Ta3Ir (Pm-3n) / MS2 / atomic volume 16.7 A^3/atom
PdZn3 (Cmcm, orthorhombic) / DFT (PBEsol) / atomic volume 13.8 A^3/atom
AsOsPd (F-43m, cubic) / optB86b-vdW / atomic volume 16.1 A^3/atom
Hf2MgTi (P4/mmm, tetragonal) / mBEEF / atomic volume 20.4 A^3/atom
AlInN4Sc2 (P4mm, tetragonal) / DFT (PBEsol) / atomic volume 10.9 A^3/atom
Pb4SSe2Te (P4/mmm), -1% biaxial strain in the (001) plane / DFT-LDA / atomic volume 27.2 A^3/atom
AgPt4Y (F-43m, cubic) / PET-MAD-S 1.6 (machine-learned potential) / atomic volume 17.9 A^3/atom
Ca2O3S3 (C2, monoclinic) / DFT (PBEsol) / atomic volume 16.9 A^3/atom
CdHgZn4Se6 (P3m1) / DFT (PBEsol) / atomic volume 24.3 A^3/atom
Bi3S3Se2 (I4/mmm, tetragonal) / HSE06+D3(BJ) (remark: doubtful: this method may have relaxed the cell to another structure than the given one) / atomic volume 24.4 A^3/atom
GeSi3W2 (P4mm, tetragonal) / DFT-LDA / atomic volume 13.6 A^3/atom
F2Fr3H (P-3m1, trigonal) / PET-MAD-S 1.6 (machine-learned potential) / atomic volume 30.5 A^3/atom
CsCuSe (Cmcm, orthorhombic), -1.2% uniaxial strain along [100] / HSE06 hybrid DFT / atomic volume 37.5 A^3/atom
BO3Y (P21/m, monoclinic) / DFT-LDA / atomic volume 10.6 A^3/atom [measured: BO3Y (Cmcm): volume = 10.89 Å³/atom (diffraction)]
tetragonal O3W (P4/nmm, tetragonal), -2.4% biaxial strain in the (100) plane / HSE06 hybrid DFT / atomic volume 13.5 A^3/atom [measured: unstrained O3W (P4/nmm): volume = 13.83 Å³/atom (diffraction)]
C2Hf3O (P-3m1, trigonal) / SevenNet-0 (machine-learned potential) / atomic volume 12.3 A^3/atom
BiCa2O6Sb (R-3, rhombohedral) / r2SCAN meta-GGA / atomic volume 14.1 A^3/atom
Hg3S4Sn (P-43m, cubic) / HSE06 hybrid DFT / atomic volume 27.8 A^3/atom
BaCuGeSr (R3m, rhombohedral) / HISS / atomic volume 36.9 A^3/atom
As2Ga6P3Sb (P-4m2, tetragonal) / DFT (PBEsol) / atomic volume 22.2 A^3/atom
In2P4SnZn (I-42m, tetragonal) / DFT (PBEsol) / atomic volume 23.8 A^3/atom
ScAgSe2 (R3m) / HSE06 hybrid DFT / atomic volume 23.9 A^3/atom
ZrNbSe4 (P2/m) / r²SCAN+rVV10 / atomic volume 23.6 A^3/atom
Al4As2InP3 (Imm2, orthorhombic), -3.6% biaxial strain in the (001) plane / SevenNet-l3i5 (machine-learned potential) / atomic volume 22.2 A^3/atom